DFT results

According to optB88-vdW, RbICl2 in P63/mmc has a formation energy of -1.36 eV per atom. In experiments on RbICl2 (Pnma), the formation enthalpy is -491.3 kJ/mol (powder, reaction calorimetry with aqueous silver nitrate).
According to DFT (r2SCAN), Na$_3$Ir$_3$SeS$_5$ in Cm (remark: doubtful) has a m$_e$* of 0.38 m₀.
At the DFT (r2SCAN) level, Pt$_5$Al in Cmmm shows a theoretical density of 18.58 g/cc, a mean NN distance of 2.713 Å, a cell parameter a of 3.901 Å, a cell parameter along the b axis of 11.71 Å, a c-axis length of 3.923 Å and an average Al-site bond length (12 nearest neighbors) of 2.739 Å.
According to optB88-vdW, Ta$_2$WTi$_2$ in I4mm has a DOS within ~0.2 eV of E$_F$ of 1.763 states/eV per atom.
According to optB86b-vdW, CaZn$_5$S$_4$Se$_2$ in P3m1 has a harmonic mean of the directional hole effective masses of 0.496 m₀.
At the DFT-PBEsol level, Cs$_2$ZrBrCl$_5$ in Cm shows a static ε$_r$ of 8.4.
According to PET-OMAD-S (machine-learned potential), K$_6$Au$_2$SeS$_3$ in R3 has a formation energy of -0.96 eV per atom.
According to PET-MAD-S 1.6 (machine-learned potential), NbV$_2$RuN$_4$ in P3m1 has a VRH shear modulus G of 179.0 GPa, a polycrystalline Young's modulus (Hill) of 448.5 GPa, an elastic constant C$_{11}$ of 463.6 GPa, an elastic constant C$_{12}$ of 198.0 GPa, an elastic constant C$_{13}$ of 181.6 GPa and an elastic constant C$_{33}$ of 707.1 GPa.
According to DFT-PBEsol, MgZr$_2$O$_5$ in Cmcm has a VRH shear modulus G of 59.96 GPa, a polycrystalline Young's modulus (Hill) of 158.8 GPa, a Poisson's ratio from the Hill-averaged bulk and shear moduli of 0.324, a longitudinal sound velocity v$_l$ (polycrystalline) of 7.198 km/s and a polycrystalline transverse sound velocity of 3.670 km/s.
At the hybrid DFT (HSE06) level, CO$_2$ in Pna2$_1$ shows a calculated bandgap energy of 9.82 eV.
According to SevenNet-0 (machine-learned potential), ScMnCo4 in F-43m has a volume per atom of 12.9 Å³/atom.
At the DFT (r2SCAN) level, monoclinic Sr6SeSTe4 in No. 12 shows an avg. distance from Se to its 6 NNs of 3.180 Å and an avg. distance from S to its 6 NNs of 3.131 Å.
According to DFT-PBEsol, In$_3$Ir$_2$Ag in P4/mmm has a formation energy of -0.01 eV per atom.
At the DFT (LDA) level, Hf2ZrS2Te4 in C2/m shows a DOS within ~0.4 eV of E$_F$ of 0.246 states/eV per atom.
According to mBEEF, ScPd2Ga in P63/mmc has a DOS within ~0.2 eV of E$_F$ of 0.624 states/eV per atom.
According to DFT-PBEsol, HfZrIn in I4mm has a volume per atom of 21.6 Å³/atom.
According to DFT (r2SCAN), Au2Al2SSe3 in C2 has a formation energy of -0.64 eV per atom.
According to rVV10, TiPtS$_4$ in P-3m1 has a VRH shear modulus G of 29.00 GPa, a polycrystalline Young's modulus (Hill) of 71.95 GPa, an elastic constant C$_{11}$ of 152.6 GPa, an elastic constant C$_{12}$ of 42.98 GPa, an elastic constant C$_{13}$ of 20.63 GPa and an elastic constant C$_{33}$ of 39.10 GPa.
According to HISS, Nb$_2$RuNi in P4/mmm has a calculated bandgap energy of 0.00 eV.
At the DFT-PBEsol level, CsCl-type RhZn shows a DOS within ~0.2 eV of E$_F$ of 0.779 states/eV per atom, an average v$_F$ of 4.729 10⁵ m/s, a directionally averaged bare plasma frequency of 7.138 eV and a mean ρ$_0$ × λ over crystal directions of 7.280 10⁻¹⁶ Ω m².
At the DFT (r2SCAN) level, Nb2Se5 in C2/m (remark: doubtful: it relaxed to a cell whose proportions differ from the given one's by over 8%) shows a m$_e$* of 0.52 m₀.
According to DFT-PBEsol, W5Ag in Cmmm (+1% biaxial strain in the (001) plane) has a DOS within ~0.2 eV of E$_F$ of 0.923 states/eV per atom, an elastic strain energy of 4.584 meV per atom and an average of the two in-plane principal stresses (tension taken as positive) of 4.325 GPa.
According to DFT (r2SCAN), K$_2$SCl$_4$I$_2$ in I4/m has a formation energy of -1.03 eV per atom.
According to LAK, PbP in P-3m1 has an average v$_F$ of 7.663 10⁵ m/s.